At the HSE06 level, Cd3Cu3S2Se4 in P-3m1 shows a calculated E_g of 0.00 eV.
According to r²SCAN, pyrite-type RuS2 (external pressure of 3 GPa) has a volume of 14.6 Å³/atom. Measurements on RuS2 (Pa-3) at ambient pressure find a volume of 14.72 Å³/atom (diffraction).
According to PET-OMat-S (machine-learned potential), HfGeO4 in I4_1/amd (remark: without LO-TO splitting) has a highest optical phonon frequency at Γ of 871 1/cm.
At the HSE06 level, AgAuLiLa in R3m shows a near-Fermi-level density of states (DOS, window half-width ≈ 0.2 eV) of 0.730 states/eV per atom and a Fermi velocity averaged over the Fermi surface of 3.252 10⁵ m/s.
According to HSE06, Cs3TaO2S2 in Imm2 has a calculated lowest direct bandgap of 4.049 eV.
At the rVV10 level, h-BN in P6_3/mmc shows a ΔH_f of -1.32 eV/atom. Experimentally, it has a formation enthalpy of -59.97 kcal/mol (hexagonal, 298 K, fluorine combustion calorimetry).
At the HSE06 level, NbTiSi3C5 in P3m1 shows a calculated E_g of 0.00 eV.
At the r²SCAN level, SnAg4Sb in P4/mmm (remark: doubtful) shows a near-Fermi-level density of states (DOS, window half-width ≈ 0.2 eV) of 0.334 states/eV per atom.
According to r2SCAN+SOC, AlNb in Fd-3m has a near-Fermi-level density of states (DOS, window half-width ≈ 0.2 eV) of 0.671 states/eV per atom.
At the HSEsol level, Zr2HfS6 in P-31m (remark: doubtful: it includes the strain energy of another functional's geometry) shows a mixing enthalpy with respect to P-3m1 HfS2 and P-3m1 ZrS2 of 0.556 meV atom⁻¹.
At the MS-PBEl level, CuGaW2O6 in R3 shows a calculated E_g of 0.00 eV.
According to HSE06, ordered In0.25Al0.75P in P-4m2 (external pressure of 1 GPa) has a calculated E_g of 2.22 eV.